* Ca1 Ge2 O8 Pb3 [C2, No. 5]: DFT (r2SCAN) (remark: doubtful) hole effective mass m_h* harmonically averaged over directions 1.875 m_0
* C9H10N2 [P21, No. 4]: r2SCAN+D3(BJ) (remark: doubtful) hole effective mass m_h* harmonically averaged over directions 2.884 m_0
* Cl1 F1 H8 N2 [F-43m, No. 216], at a pressure of 5 GPa: DFT (r2SCAN) hole effective mass m_h* harmonically averaged over directions 1.558 m_0
* F1 H4 In1 Na2 O4 [P4/nmm, No. 129]: DFT-PBEsol (remark: doubtful) hole effective mass m_h* harmonically averaged over directions 5.124 m_0
* Cs1 Mg2 Na1 P2 [P4mm, No. 99]: mTASK hole effective mass m_h* harmonically averaged over directions 0.849 m_0
* Br2 Cu1 Fe1 I2 [P1, No. 1]: hybrid DFT (HSE06) hole effective mass m_h* harmonically averaged over directions 2.177 m_0, largest atomic spin magnetic moment 3.930 μB
* Al1 Hf1 Mg1 O6 Sc1 [R3, No. 146]: DFT (r2SCAN) hole effective mass m_h* harmonically averaged over directions 1.538 m_0, shear modulus (VRH average) 97.18 GPa, Young's modulus (Voigt–Reuss–Hill average) 249.6 GPa, C11 357.1 GPa, C12 152.6 GPa
* silica (SiO2) [P1, No. 1], ε_[100] = +1%, uniaxial: DFT-PBEsol (remark: doubtful: it relaxed to a cell whose proportions differ from the given one's by over 8%) hole effective mass m_h* harmonically averaged over directions 4.592 m_0, E_strain 0.534 meV/atom, σ_uniaxial (tensile > 0) 1.058 GPa
* K3 Mg1 P2 Rb1 [R3m, No. 160]: DFT-PBEsol hole effective mass m_h* harmonically averaged over directions 2.295 m_0
* Ba1 O8 P2 Pb2 [R3m, No. 160]: OFR2 hole effective mass m_h* harmonically averaged over directions 2.239 m_0
* Ca1 O10 Sr1 Ti4 [P1, No. 1]: DFT-PBEsol (remark: doubtful) hole effective mass m_h* harmonically averaged over directions 3.957 m_0
* Hf3TeSeS4, sheet: DFT (r2SCAN) hole effective mass m_h* harmonically averaged over directions 0.266 m_0
* Ge2 Hg1 Mg1 P4 [I-4, No. 82]: DFT (r2SCAN) hole effective mass m_h* harmonically averaged over directions 0.275 m_0, shear modulus (VRH average) 38.34 GPa, Young's modulus (Voigt–Reuss–Hill average) 98.10 GPa, C11 112.3 GPa, C12 55.55 GPa
* YLuH2O2S2 [Pm]: DFT (r2SCAN) hole effective mass m_h* harmonically averaged over directions 1.006 m_0
* magnesium titanate (MgTiO3) [Cmcm, No. 63]: WC hole effective mass m_h* harmonically averaged over directions 0.751 m_0
* Ta2O5 [Pbam], +2% uniaxial strain along [100], other dimensions held: DFT (r2SCAN) (remark: doubtful) hole effective mass m_h* harmonically averaged over directions 4.771 m_0
* Co1 O2 Rb1 [P63/mmc, No. 194]: LDA+U hole effective mass m_h* harmonically averaged over directions 2.694 m_0, shear modulus (VRH average) 92.72 GPa, Young's modulus (Voigt–Reuss–Hill average) 232.6 GPa, C11 326.9 GPa, C12 94.82 GPa
* IrC6N6H3 [P-31m]: MGGAC hole effective mass m_h* harmonically averaged over directions 2.665 m_0
* 15R-silicon carbide [R3m, No. 160], +1.5% shear, axes [11-20] and [1-100]: AK13 hole effective mass m_h* harmonically averaged over directions 0.749 m_0; vs lab value: unstrained SiC (α, hexagonal, P63mc): hole mass 1 m_e
* cerium(III) bromide (CeBr3) [P63/m, No. 176]: MS0 (remark: doubtful) hole effective mass m_h* harmonically averaged over directions 9.304 m_0
* CaLiAs [P-6m2]: DFT (r2SCAN) hole effective mass m_h* harmonically averaged over directions 0.743 m_0
* Cu2 Na1 Te4 V1 [P-42m, No. 111]: DFT-PBEsol (remark: doubtful) hole effective mass m_h* harmonically averaged over directions 0.469 m_0
* As2 O2 S1 [C2, No. 5], +4.5% biaxial strain parallel to (001): DFT (LDA) hole effective mass m_h* harmonically averaged over directions 1.167 m_0
* Pb4 Se2 Sn1 Te3 [R-3m, No. 166]: DFT (r2SCAN) (remark: doubtful) hole effective mass m_h* harmonically averaged over directions 0.110 m_0
* CBr3F3Ge [C2/m], at 4 GPa: HSE06+D3 (remark: doubtful) hole effective mass m_h* harmonically averaged over directions 1.480 m_0
* Pb2 S1 Se3 Zn2 [P3m1, No. 156]: SOGGA11 hole effective mass m_h* harmonically averaged over directions 0.980 m_0
* Ag2 S1 Se3 Si1 Zn1 [Cm, No. 8]: DFT-PBEsol (remark: doubtful) hole effective mass m_h* harmonically averaged over directions 0.373 m_0
* Hf1 O3 [Cmcm, No. 63], (010)-plane biaxial strain: +1%, cell clamped out of plane: optB88-vdW (remark: doubtful) hole effective mass m_h* harmonically averaged over directions 3.140 m_0
* titanium trisulfide (TiS3) [P21/m, No. 11], +3% shear, axes [010] and [001]: GLLB-SC hole effective mass m_h* harmonically averaged over directions 0.703 m_0; vs lab value: unstrained TiS3 (P21/m): hole mass 0.37 m_e (along a, nano-ARPES)
* Ag2 Al1 In1 O4 [P2/m, No. 10]: SCAN hole effective mass m_h* harmonically averaged over directions 0.740 m_0
* Sc2O3 [Pbca], +3.6% biaxial strain in the (100) plane, other dimensions held: hybrid DFT (HSE06) (remark: doubtful) hole effective mass m_h* harmonically averaged over directions 1.432 m_0
* C12H24N2Se2 [P-1]: PBEsol+D3(BJ) hole effective mass m_h* harmonically averaged over directions 8.961 m_0